Calculations on CuPbSeTe in Pmn2₁, #31 with LDA yield a calculated bandgap of 0.00 eV. Calculations on silver gallium sulfide (AgGaS₂) in R3̄m, #166 with r2SCAN yield a calculated bandgap of 1.24 eV. Experimentally, AgGaS2 (I-42d) has a band gap of 2.73 eV. Calculations on Ga₂AlP₃ (gallium aluminum phosphide) in I4̄m2, #119 (1.5 GPa) with HSE06 yield a calculated bandgap of 2.26 eV. With PBEsol, we obtain for La2Ir2Ag in Immm a calculated bandgap of 0.00 eV. Calculations on Mg3BeP2O in P4/mmm with GW (G0W0 from HSE06) yield a calculated bandgap of 1.30 eV. Calculations on MoRhNi intermetallic in P6₃/mmc, #194 with TASK yield a calculated bandgap of 0.00 eV. With HSE06, we obtain for NaAgF₂ (sodium silver fluoride) in C2/m, #12 a calculated bandgap of 3.60 eV. Calculations on LaCuC₂ (lanthanum copper carbide) in Amm2, #38 with HSE06 yield a calculated bandgap of 0.00 eV. With PBEsol, we obtain for Cs2HgSe2 in I4/mmm a calculated bandgap of 1.77 eV. Experiment gives Cs2HgSe2 (Pbam) a band gap of 2.9 eV (powder, diffuse reflectance). Calculations on LaPtP (lanthanum platinum phosphide) in P6̄m2, #187 with r2SCAN-L yield a calculated bandgap of 0.00 eV. Calculations on TaNbCu3Ag3 in P4mm with HSE06 yield a calculated bandgap of 0.00 eV. Calculations on Na₄BaSb₂ (sodium barium antimonide) in R3̄m, #166 (constrained to the Na₄BaAs₂ lattice) with GW (G0W0 from PBEsol) yield a calculated bandgap of 1.68 eV.